HfZr2In [P4/mmm]
functional: r2SCAN meta-GGA
calculated band gap: 0.00 eV

MgGeN2 [I-42d]
functional: HSE06 hybrid DFT
calculated band gap: 4.00 eV
experiment: MgGeN2 (Pna21): band gap 4.28 eV (film, optical transmittance)

Nb8Ge (110) [Fmmm], t_film = 8.3 Å
functional: HSE06 hybrid DFT
calculated band gap: 0.00 eV

Na6CrFeSi2C2O14 [Pm]
functional: HISS
remark: not the ground state
calculated band gap: 4.81 eV

ordered CuInSi0.5Ge0.5Se4 [C2]
functional: OFR2
calculated band gap: 1.02 eV

YB2C2 (101) [I4/mcm], t_film = 12.7 Å
functional: r2SCAN+D3(BJ)
calculated band gap: 0.00 eV
experiment: bulk YB2C2 (P4/mbm): band gap 0 eV (a metal, no gap)

TiTa2Ge2 (100) [P4/mbm], t_film = 13.4 Å
functional: v2-sregTM
calculated band gap: 0.00 eV

ordered ZrPtSi0.5Ge0.5 [Pmn21]
functional: DFT (PBEsol)
calculated band gap: 0.00 eV

ordered In0.8Ga0.2As0.6Sb0.4 (010) [Cm], t_film = 6.6 Å
functional: HSE06 hybrid DFT
calculated band gap: 0.80 eV

Rb2CaSn2Se4 (010) [C2/m], t_film = 8.3 Å
functional: mBEEF
calculated band gap: 1.46 eV

In4AlN2As3 (11-20) [R3m], t_film = 5.9 Å
functional: DFT (PBEsol)
calculated band gap: 0.39 eV

CaRhSb2 (11-20) [R3m], t_film = 6.4 Å
functional: HSE06 hybrid DFT
calculated band gap: 0.00 eV